Simulation summary

## AlCuIr in #156
DFT-r2SCAN results
Debye temperature from elastic constants: 374.3 K

## hcp scandium in #194
DFT-PBEsol results
ρph(300 K) in the ab plane: 62.59 μΩ cm
c-axis ρe-ph at 300 K: 24.56 μΩ cm
electron-phonon coupling constant λ: 0.501
electron mean free path (EMFP) at 300 K: 2.281 nm
experiment: resistivity = 70.9 μΩ cm (in the basal plane, 295 K, handbook value), resistivity = 28.69 μΩ cm (hcp (α), single crystal, along c, 298 K)

## germanium carbide in #166, +1.2% uniaxial strain along [0001]
GFN1-xTB (tight binding) results
volume per atom: 13.0 Å^3/atom

## zinc-blende ZnS in F-43m
PBEsol on HSE06 bands with spin–orbit coupling results
μn (directional avg., T = 300 K): 456.0 cm2/V·s
hole mobility μh at 300 K (averaged over directions): 47.95 cm2/V·s
experiment: electron mobility = 0.014 m²/(V s), or 140 cm²/(V s) (zincblende, 293 K), hole mobility = 10 cm²/(V s) (β, zincblende)

## C2NbSi in #156
DFT-PBEsol results
bulk modulus K: 200 GPa

## fluorite-type lanthanum dihydride, -1% biaxial strain in the (001) plane
PET-MAD-S 1.6 (machine-learned potential) results
softest optical mode frequency at q = 0 (negative if unstable): 809.5 1/cm

## gallium phosphide, -0.8% biaxial strain in the (001) plane
revTPSS results
electron band mass: 0.30 m_0
experiment: unstrained GaP (F-43m): electron mass = 0.35 m_e (298 K)

## Al2As2BSb in #119
DFT-PBEsol results
volume per atom: 21.5 Å^3/atom

## Mo2NbTi in #65
AM05 results
volume per atom: 15.9 Å^3/atom

## Al4PSb3 in #215
DFT-PBEsol results
largest normal-mode wavenumber at the simulation cell's Brillouin-zone center: 362.6 1/cm
energy relative to the composition-weighted average of AlP and AlSb in their F-43m forms: 47.34 meV per atom

## CuNiTiW in #216, on the lattice of TiWMoNi
DFT-PBEsol results
density of states N(E) averaged over approximately EF ± 0.2 eV: 1.378 states/eV per atom
mean carrier speed at the Fermi energy: 1.991 10⁵ m/s
spin polarisation near the Fermi level: -7.22 %
largest local spin magnetic moment μ_spin: 0.228 Bohr magnetons

## 2H-SiC in P63mc
RPBE results
volume per atom: 10.7 Å^3/atom
experiment: volume = 10.34 Å³/atom (diffraction)

## β-magnesium silicide
GW (G0W0@PBE) results
calculated band gap: 0.54 eV
experiment: band gap = 0.77 eV (antifluorite, 0 K, indirect)

## C3MoTa2 in #164
DFT-PBEsol results
density of states N(E) averaged over approximately EF ± 0.2 eV: 0.405 states/eV per atom
VRH shear modulus G: 210.7 GPa
E_Hill: 525.8 GPa
elastic modulus C11: 610.5 GPa
elastic modulus C12: 186.2 GPa
elastic modulus C13: 244.6 GPa

## ThCr2Si2-type SrCo2Si2 in I4/mmm
DFT (LDA) results
density of states N(E) averaged over approximately EF ± 0.2 eV: 0.419 states/eV per atom

## AlBP2 in #115, -2% uniaxial strain along [100]
PBE0 results
calculated Eg (direct): 2.066 eV

## Nb2CN in P3m1
vdW-DF2 results
volume per atom: 14.7 Å^3/atom

## MoNbTa in #107
DFT-PBE results
formation energy: -0.12 eV per atom

## AlRu2Ti in #123
DFT-r2SCAN results
theoretical density: 8.315 g/cm^3
average nearest-neighbour interatomic distance: 2.619 Å
mean separation ⟨d⟩ between aluminum and its 8 closest neighbors: 2.619 Å
mean separation ⟨d⟩ between titanium and its 8 closest neighbors: 2.619 Å

## Hg2Pt in #123
PET-OMAD-S (machine-learned potential) results
bulk modulus K: 100 GPa

## K4ZnAs2 in R-3m, at 1.5 GPa
DFT (LDA) results
calculated Eg (direct): 1.024 eV

## BeSe2Zn in #160, +1.5% biaxial strain in the (0001) plane
HSE06@PBE results
calculated Eg (direct): 3.353 eV

## brucite H2MgO2 in #164, +3% biaxial strain in the (0001) plane
HSE06@PBE results
calculated Eg (direct): 6.104 eV

## In3GaN4 in R-3m
DFT-r2SCAN results
theoretical density: 8.232 g/cm^3
average nearest-neighbour interatomic distance: 2.263 Å
unit cell dimension a: 3.222 Å
c-axis lattice parameter: 31.65 Å
average of the 6 shortest interatomic distances from the Ga site: 2.193 Å

## C2SiTi in #160, +1.5% biaxial strain in the (0001) plane, other dimensions held
PW91 results
calculated Eg (direct): 1.419 eV

## aluminum arsenide
LAK results
volume per atom: 23.5 Å^3/atom
experiment: volume = 22.67 Å³/atom (diffraction)

## Ru2Ta3Ti in #123
MACE-MPA-0 (machine-learned potential) results
softest optical mode frequency at q = 0 (negative if unstable): 68.96 1/cm

## YGa2 in P6/mmm, -2.25% biaxial strain in the (11-20) plane
DFT-PBEsol results
unit cell dimension a: 4.104 Å
c-axis lattice parameter: 3.955 Å
theoretical density: 6.461 g/cm^3
average nearest-neighbour interatomic distance: 2.602 Å
shortest bond length from Ga to its first coordination sphere: 2.373 Å
longest center-to-vertex distance in the Ga coordination polyhedron: 2.400 Å
experiment: unstrained YGa2 (P6/mmm): a = 4.2, c = 4.1 Å

## MoN2W in #187
DFT-PBEsol results
formation energy: -0.41 eV per atom

## Ti2CGa MAX phase in P63/mmc
DFT-PBEsol results
volume per atom: 13.3 Å^3/atom

## LuS2Tl in #166
DFT-r2SCAN results
calculated Eg (direct): 2.928 eV

## Co2IrTa in #123
DFT-PBEsol results
elastic modulus C13: 204.5 GPa
elastic modulus C33: 440.7 GPa
elastic modulus C44: 204.8 GPa
Voigt-Reuss-Hill Poisson ratio ν_VRH: 0.268
polycrystalline longitudinal sound velocity: 5.676 km/s
polycrystalline shear wave velocity: 3.196 km/s